{"formula": "rhombohedral GaInB₂N₄", "sg": "No. 160", "xc": "HISS", "calculated min. direct gap [eV]": 2.611}
{"formula": "monoclinic SrSe₂", "sg": "No. 15", "xc": "B3PW91", "calculated min. direct gap [eV]": 1.952}
{"formula": "rhombohedral Sn₂LaNaO₆", "sg": "No. 146", "case": "on the lattice of NaLaTi2O6", "xc": "HSE12s", "calculated min. direct gap [eV]": 5.992}
{"formula": "delafossite CuInO2", "sg": "R-3m", "case": "+1.5% uniaxial strain along [11-20], other dimensions held", "xc": "DFT-r2SCAN", "calculated min. direct gap [eV]": 1.122}
{"formula": "orthorhombic Al₅P₂As₃", "sg": "No. 44", "case": "on the lattice of Ga5P2As3", "xc": "DFT-HSE06", "calculated min. direct gap [eV]": 2.165}
{"formula": "CaTlSbBr2Cl4", "sg": "C2", "xc": "CAM-B3LYP", "calculated min. direct gap [eV]": 6.523}
{"formula": "rhombohedral RhLiNa₂Cl₆", "sg": "No. 146", "case": "+0.8% uniaxial strain along [0001]", "xc": "optB88-vdW", "calculated min. direct gap [eV]": 1.949}
{"formula": "trigonal Al₃Ga₅P₈", "sg": "No. 156", "case": "on the lattice of Ga5Al3As8", "xc": "DFT-HSE06", "calculated min. direct gap [eV]": 2.004}
{"formula": "tetragonal Al₂GaP₂Sb", "sg": "No. 119", "case": "at 2 GPa", "xc": "PBEsol+D3(BJ)", "calculated min. direct gap [eV]": 1.042}
{"formula": "2H-WTe₂", "xc": "CAM-B3LYP", "calculated min. direct gap [eV]": 3.799}
{"formula": "SrV2PdO8", "sg": "P-3", "xc": "HISS", "calculated min. direct gap [eV]": 4.276}
{"formula": "cubic PtTiSi", "sg": "No. 216", "xc": "M11", "calculated min. direct gap [eV]": 7.359}
{"formula": "orthorhombic GeSi₄", "sg": "No. 74", "xc": "DFT-r2SCAN", "calculated min. direct gap [eV]": 0.668}
{"formula": "KNaPb2Br6", "sg": "R3", "xc": "DFT-PBEsol", "calculated min. direct gap [eV]": 2.657}
{"formula": "SrZrN2", "sg": "R-3m", "case": "+3.6% biaxial strain in the (0001) plane, other dimensions held", "xc": "DFT-PBEsol", "calculated min. direct gap [eV]": 0.743}
{"formula": "H2SeCl", "sg": "P1", "case": "at 8 GPa", "xc": "TASK", "calculated min. direct gap [eV]": 2.932}
{"formula": "tetragonal CaRbCsH₄", "sg": "No. 107", "case": "+3% shear strain between [100] and [001]", "xc": "DFT-HSE06", "calculated min. direct gap [eV]": 4.187}
{"formula": "monoclinic InZnAgSe₃", "sg": "No. 8", "xc": "HISS+SOC", "calculated min. direct gap [eV]": 1.307}
{"formula": "monoclinic GaAl₂InAs₂Sb₂", "sg": "No. 6", "case": "-0.75% biaxial strain in the (010) plane", "xc": "DFT-PBEsol", "remark": "doubtful: the gap is so narrow that the bands may be crossed or inverted", "calculated min. direct gap [eV]": 0.124}
{"formula": "monoclinic TeS₂", "sg": "No. 5", "xc": "HSE06+D3(BJ)", "calculated min. direct gap [eV]": 2.301}
{"formula": "monoclinic Si₇C", "sg": "No. 6", "case": "on the lattice of Ge7C", "xc": "HSE12s", "remark": "doubtful", "calculated min. direct gap [eV]": 0.231}
{"formula": "rhombohedral GaCdAsS", "sg": "No. 160", "xc": "GW (G₀W₀@HSE06)", "calculated min. direct gap [eV]": 1.761}
{"formula": "trigonal Zn₈S₃SeTe₄", "sg": "No. 156", "xc": "LC-ωPBE", "calculated min. direct gap [eV]": 5.960}
{"formula": "orthorhombic H₅NF₂", "sg": "No. 44", "xc": "HSE06+D3", "calculated min. direct gap [eV]": 9.046}
{"formula": "wurtzite BeS", "xc": "GLLB-SC", "calculated min. direct gap [eV]": 7.091}
{"formula": "monoclinic LiAuCs₄As₂", "sg": "No. 12", "xc": "DFT-PBEsol", "calculated min. direct gap [eV]": 1.003}
{"formula": "orthorhombic Zr₂CaTeO₈", "sg": "No. 65", "xc": "DFT-HSE06", "calculated min. direct gap [eV]": 4.435}
{"formula": "orthorhombic Pb₂CaSrO₆", "sg": "No. 26", "xc": "DFT-HSE06", "calculated min. direct gap [eV]": 1.595, "GH [GPa]": 59.42, "VRH-averaged elastic modulus E [GPa]": 155.0, "Poisson's ratio (Hill)": 0.304, "speed of sound (longitudinal, polycrystalline) [km s⁻¹]": 5.295, "polycrystalline transverse sound velocity [km s⁻¹]": 2.808}
{"formula": "ferroelectric NbLiO₃", "sg": "No. 161", "case": "-1% biaxial strain in the (11-20) plane", "experimental value": "unstrained NbLiO3 (R3c): smallest direct gap = 4.0 eV (single crystal, 298 K, direct transition)", "xc": "evGW@r2SCAN", "calculated min. direct gap [eV]": 5.970}
{"formula": "GeSi7", "sg": "Pmm2", "case": "+1% uniaxial strain along [001]", "xc": "M06-2X", "calculated min. direct gap [eV]": 3.251}
{"formula": "rutile GeO2", "sg": "P42/mnm", "case": "+1.5% shear strain between [001] and [100]", "experimental value": "unstrained GeO2 (rutile, P42/mnm): band gap = 4.6 eV (single crystal, spectroscopic ellipsometry)", "xc": "DD-r2SCANH", "calculated min. direct gap [eV]": 4.694}
{"formula": "KYS2", "sg": "P-3m1", "xc": "DFT-HSE06", "calculated min. direct gap [eV]": 4.083, "median of the optical transition energies [eV]": 7.494}